Al2Pt3Co3 (Fmmm, No. 69) by DFT-PBEsol -> volume 13 Å³/atom
Ge4Se3S (Pc) by DFT (LDA) -> volume 21 Å³/atom
LaRu3Si2 (P6/mmm), +3% biaxial strain in the (0001) plane by DFT-PBE -> volume 17 Å³/atom; vs experiment: unstrained LaRu3Si2 (P63/m): volume = 16.55 Å³/atom (diffraction)
HfSiC2 (P63mc, No. 186), (0001)-plane biaxial strain: -0.8% by SevenNet-0 (machine-learned potential) -> volume 13 Å³/atom